- hexagonal ordered Ti₀.₅Zr₀.₅N in P-6m2: r²SCAN density of states within about 0.2 eV of the Fermi level 0.503 states/eV per atom, mean Fermi velocity 3.184 10⁵ m/s, spin polarisation near the Fermi level 28.57 %, largest spin moment on one atom 0.501 μB
- orthorhombic Na₃LiZn₂S₄ in Imm2, 5 GPa: RPBE mean electron mass 0.25 electron masses
- rutile-type VF₂: mBJ hole mass (harmonic mean over directions) 4.410 m_e, largest spin moment on one atom 2.760 μB
- rhombohedral AgNbO₃ in R-3: r²SCAN energy relative to the Pm-3m structure -31.57 meV/atom
- Ba2WTeO8 in I-4: LAK energy of formation -2.50 eV per atom
- trigonal ordered Si₀.₅Ge₀.₅ in P3m1: rSCAN (remark: doubtful: the k-points may have missed a band edge, or a crossing of bands) mean electron mass 0.25 electron masses
- tetragonal Pb₂ZrTaO₆ in P4/mmm, ε_biax = -2.25% in the (001) plane: r²SCAN volume 13.5 Å³ per atom
- alpha-cristobalite GeO₂: LDA volume 12.9 Å³ per atom [lab value: GeO2 (P42/mnm): volume 9.26 Å³/atom (diffraction)]
- LiInCl4 in R-3m: GLLB-SC calculated smallest direct gap 4.391 eV
- CuPt-ordered AlGaAs2 in R3m: GGA-PBEsol bulk modulus 72 GPa
- CdCl₂, nanosheet: GGA-PBEsol electron affinity 3.91 eV
- rhombohedral MnS in R-3m, ε_biax = -0.8% in the (0001) plane: GGA-PBEsol net moment 0.00 μB per atom
- hexagonal ordered WS₀.₅Se₁.₅ in P-6m2, -3% [11-20] uniaxial strain, lateral dimensions fixed: PBE+D3(BJ) energy relative to the unstrained cell 12.40 meV/atom, uniaxial stress, positive in tension -7.181 GPa
- tetragonal AlCu in P4/mmm: r²SCAN density of states within about 0.2 eV of the Fermi level 0.283 states/eV per atom, mean Fermi velocity 9.451 10⁵ m/s
- KYHf2O6 in Fm-3m: MACE-MPA-0 (machine-learned potential) lowest optical phonon at the zone centre (negative if imaginary) -288.9 cm⁻¹
- Sc3BPb in Pm-3m, +3% shear strain between [110] and [001]: r²SCAN calculated band gap 0.00 eV
- trigonal Ga₂AlN₃ in P3m1, ordered, space group P3m1, 33% unlike pairs: PET-OMat-S+D3(BJ) (machine-learned potential) volume 11.1 Å³ per atom
- trigonal NbW₂MoS₈ in P3m1, (0001) plane strained biaxially by +2%, remaining dimensions unchanged: PBE+D3(BJ) energy relative to the unstrained cell 11.47 meV/atom, mean in-plane stress, positive in tension 5.265 GPa
- orthorhombic W₃SeO₁₂ in Pmm2: HSE06@PBE calculated band gap 2.16 eV
- tetragonal Pb₂CGe in P-4m2: PBEsol+SOC (remark: doubtful: it includes the strain energy of another functional's geometry) energy of formation 1.04 eV per atom
- SnSSe, nanosheet: HSEsol ionization potential 6.71 eV
- orthorhombic LaYO₃ in Pnma: GGA-PBE lattice constant a 6.105 Å, lattice constant b 8.586 Å, lattice constant c 5.901 Å, density 5.922 g/cm³, mean distance to the nearest neighbour 2.286 Å [lab value: a = 6.086, b = 8.511, c = 5.89 Å (powder, diffraction, on the paper's own axes)]
- tetragonal ordered NaCl₀.₇₅Br₀.₂₅ in I4/mmm, ε_biax = +1.5% in the (100) plane: GGA-PBE volume 24.6 Å³ per atom
- cubic HfN in Fm-3m, in the unit cell of NbN: RPBE density of states within about 0.2 eV of the Fermi level 0.288 states/eV per atom
- hexagonal AlB₅N₆ in P-62m, ε_biax = +4.5% in the (0001) plane: r²SCAN calculated band gap 3.57 eV
- D019 YAl₃: GGA-PBEsol lattice constant a 6.231 Å, lattice constant c 4.566 Å, density 3.674 g/cm³, mean distance to the nearest neighbour 2.830 Å, shortest distance from Al to its first shell of neighbours 2.761 Å, longest distance from Al to its first shell of neighbours 3.470 Å [lab value: a = 6.276, c = 4.582 Å (Ni3Sn type, single crystal, X-ray diffraction); YAl3 (phase not stated): density 3.613 g/cm³ (X-ray density)]
- ZnPbO2 in P4mm: r²SCAN volume 17.0 Å³ per atom
- HfVO4 in Pmmn, at 8 GPa: LDA+U volume 9.4 Å³ per atom
- Mo2Al3 in I4/mmm: PET-MAD-S 1.6 (machine-learned potential) lowest optical phonon at the zone centre (negative if imaginary) 144.4 cm⁻¹
- hexagonal NiCuSn₂ in P-6m2: GGA-PBE volume 18.3 Å³ per atom
- tetragonal InAlPSb in P-4m2, -3% [100] uniaxial strain, lateral dimensions fixed: GGA-PBEsol lowest optical phonon at the zone centre (negative if imaginary) 39.00 cm⁻¹
- monoclinic WPt₆Al₆ in Cm, ε_biax = -3% in the (001) plane: PET-OMat-S (machine-learned potential) volume 15.9 Å³ per atom